Computed values

Calculations on Cs2MgZnSTe2 in Cm with r2SCAN yield a formation energy from the elements of -1.2 eV/atom.
With r2SCAN, we obtain for rhombohedral intermetallic BaIr$_2$Ni in R3m, No. 160 a formation energy from the elements of -0.2 eV/atom.
Calculations on Ca2Mg4Te5S in C2/m with GAM yield a formation energy from the elements of -0.6 eV/atom.
With r²SCAN+rVV10, we obtain for monoclinic In$_3$Hg$_2$CdSb$_3$O$_3$ in Cm, No. 8 a formation energy from the elements of -0.4 eV/atom.
With PET-OMat-S (machine-learned potential), we obtain for cubic intermetallic ZrZn$_2$Ga in Fm$\bar{3}$m, No. 225 a formation energy from the elements of 0.0 eV/atom.
Calculations on rhombohedral gold tin antimonide Au$_2$SnSb in R$\bar{3}$m, No. 166 with r²SCAN+rVV10 yield a formation energy from the elements of -0.1 eV/atom.
With r2SCAN, we obtain for tetragonal molybdenum tungsten oxide MoWO$_6$ in P4/n, No. 85 a formation energy from the elements of -2.2 eV/atom.
With HSE06, we obtain for delta-Ni$_2$Al$_3$ in P$\bar{3}$m1, No. 164 a formation energy from the elements of -0.7 eV/atom. In experiments on it, the formation enthalpy is -282.6 kJ/mol (δ).
With PET-MAD-S 1.6+D3(BJ) (machine-learned potential), we obtain for orthorhombic PbMgPAs in I2$_1$2$_1$2$_1$, No. 24 a formation energy from the elements of -0.2 eV/atom.
With r²SCAN+rVV10, we obtain for trigonal W$_2$STe$_3$ in P$\bar{3}$m1, No. 164 a formation energy from the elements of -0.2 eV/atom.
Calculations on tetragonal intermetallic Cu$_2$PdZn$_3$ in P4/mmm, No. 123 with PBEsol yield a formation energy from the elements of -0.2 eV/atom.
Calculations on orthorhombic intermetallic W$_2$Ru$_3$Ag$_3$ in Amm2, No. 38 with SCAN+rVV10 yield a formation energy from the elements of 0.5 eV/atom.
Calculations on tetragonal lithium thallium sulfide LiTlS$_2$ in P$\bar{4}$m2, No. 115 with PET-MAD-S 1.6+D3(BJ) (machine-learned potential) yield a formation energy from the elements of -0.8 eV/atom.
With optB88-vdW, we obtain for Ba2MgH6 in Fm-3m a formation energy from the elements of -0.7 eV/atom.
With optB86b-vdW, we obtain for orthorhombic hafnium vanadium titanium nitride HfVTi$_2$N$_4$ in Pmm2, No. 25 a formation energy from the elements of -1.7 eV/atom.
With TM, we obtain for tetragonal Sc$_2$PSb in P4/mmm, No. 123 a formation energy from the elements of -1.1 eV/atom.
With RPA@r²SCAN, we obtain for trigonal calcium magnesium hydride Ca$_2$MgH$_6$ in P$\bar{3}$m1, No. 164 a formation energy from the elements of -0.5 eV/atom.
Calculations on Zr2MoRh in P4/mmm with SevenNet-l3i5 (machine-learned potential) yield a formation energy from the elements of -0.5 eV/atom.
With SevenNet-l3i5 (machine-learned potential), we obtain for orthorhombic iron silicide FeSi$_2$ in Fmmm, No. 69 a formation energy from the elements of -0.4 eV/atom. Experiment gives FeSi2 (β, Cmce) a formation enthalpy of -81.2 kJ/mol.
Calculations on orthorhombic intermetallic CuGaAl$_2$ in Cmcm, No. 63 with r2SCAN yield a formation energy from the elements of 0.0 eV/atom.
With r2SCAN, we obtain for PdCu in R-3m a formation energy from the elements of -0.1 eV/atom. When PdCu (Pm-3m) is measured, the formation enthalpy is -25.3 kJ/mol, or -0.131 eV/atom.
With LDA, we obtain for trigonal intermetallic RuNi in P3m1, No. 156 (remark: doubtful: it includes the strain energy of another functional's geometry) a formation energy from the elements of 0.2 eV/atom.
Calculations on tetragonal zirconium platinum oxide ZrPtO$_4$ in I4$_1$md, No. 109 with MS-B86bl yield a formation energy from the elements of -1.8 eV/atom.
Calculations on CuCoS2 in P21/m with PET-OMat-S+D3(BJ) (machine-learned potential) yield a formation energy from the elements of -0.4 eV/atom.
With r²SCAN+SOC, we obtain for cubic intermetallic Au$_7$Ga in Fm$\bar{3}$m, No. 225 a formation energy from the elements of 0.0 eV/atom.
Calculations on rhombohedral magnesium aluminum selenide MgAl$_2$Se$_4$ in R$\bar{3}$m, No. 166 with rVV10 yield a formation energy from the elements of -1.0 eV/atom.
With vdW-DF2, we obtain for trigonal tungsten ruthenium nitride W$_3$RuN$_4$ in P3m1, No. 156 (remark: doubtful: it includes the strain energy of another functional's geometry) a formation energy from the elements of -0.1 eV/atom.
With r²SCAN+D3(BJ)-ATM, we obtain for Y3LuO8 in Cm (remark: doubtful: it includes the strain energy of another functional's geometry) a formation energy from the elements of -3.3 eV/atom.
Calculations on tetragonal strontium platinum oxide Sr$_3$PtO$_4$ in I4/mmm, No. 139 with MACE-MPA-0 (machine-learned potential) yield a formation energy from the elements of -2.2 eV/atom.
Calculations on orthorhombic Al$_2$In$_2$N$_3$As in Pmm2, No. 25 with HSE06 yield a formation energy from the elements of -0.4 eV/atom.
With HSE06, we obtain for rhombohedral GaCdSbSe in R3m, No. 160 a formation energy from the elements of -0.5 eV/atom.
With PBEsol, we obtain for orthorhombic intermetallic TaPt$_5$ in Cmmm, No. 65 a formation energy from the elements of -0.5 eV/atom.